With r2SCAN+rVV10, we obtain for Mg2Be3Te5 (space group P21) a bulk elastic modulus of 50 GPa.

Calculations on TiTcSb (space group F-43m) with DFT (r2SCAN) yield a bulk elastic modulus of 140 GPa.

Calculations on MgTi2N3 (space group P63/mcm) with DFT (r2SCAN) yield a bulk elastic modulus of 242 GPa.

Calculations on TaRu4Al3 (space group Im-3m) with DFT (r2SCAN) yield a bulk elastic modulus of 240 GPa.

With r2SCAN+rVV10, we obtain for Ag3TaTe4 (space group P-43m) a bulk elastic modulus of 22 GPa.

Calculations on Y4Rh3Pt9 (space group Pm-3n) with DFT (r2SCAN) yield a bulk elastic modulus of 183 GPa.

With DFT (PBEsol), we obtain for ThHfC2 (space group R-3m) a bulk elastic modulus of 184 GPa.

With DFT (r2SCAN), we obtain for Ru4Rh5 (space group I4/mmm) a bulk elastic modulus of 303 GPa.

With r2SCAN+U, we obtain for Ba2In2O5 (space group Pnma) a bulk elastic modulus of 103 GPa.

Calculations on ordered Ta0.5Nb0.5C (space group R-3m) with r2SCAN+rVV10 yield a bulk elastic modulus of 330 GPa.

With r2SCAN+U, we obtain for Ni3O4 (space group Cmmm) a bulk elastic modulus of 165 GPa.

When MgS (Fm-3m) is measured, the bulk modulus is 78.9 GPa (powder, high-pressure equation of state). Calculations on MgS (space group P4) with DFT (r2SCAN) yield a bulk elastic modulus of 74 GPa.

In experiments on MnAs (P63/mmc), the bulk modulus is 28.8 GPa (single crystal, Reuss value from compliances measured by Dörfler and Bärner). With DFT (r2SCAN), we obtain for MnAs (space group Fm-3m) a bulk elastic modulus of 82 GPa.

With r2SCAN+rVV10, we obtain for RbY2ThSb2Te2 (space group R-3m) a bulk elastic modulus of 47 GPa.

With DFT (r2SCAN), we obtain for LaCdON (space group R-3m) a bulk elastic modulus of 120 GPa.

Calculations on TlZnScSe3 (space group R3m) with DFT (r2SCAN) yield a bulk elastic modulus of 52 GPa.